Simulation summary

Crystal; Symmetry; Functional; Result; measured
CrNi8; I4/mmm; DFT-r2SCAN; "saturation magnetisation μ_0M_s 0.88 T; P(EF) -8 %"; CrNi8 (alloy, Fm-3m): saturation moment per atom 0.0415 μB (5 K, SQUID magnetometry)
EuCrTeO6; P-31c; DFT-r2SCAN; saturation magnetisation μ_0M_s 0.91 T; -
Na2Cu(NO3)4; P2_1/c; DFT-r2SCAN; saturation magnetisation μ_0M_s 0.048 T; -
LaSc2Au3; P4/mmm; DFT-r2SCAN; "saturation magnetisation μ_0M_s 0.012 T; P(EF) 5 %"; -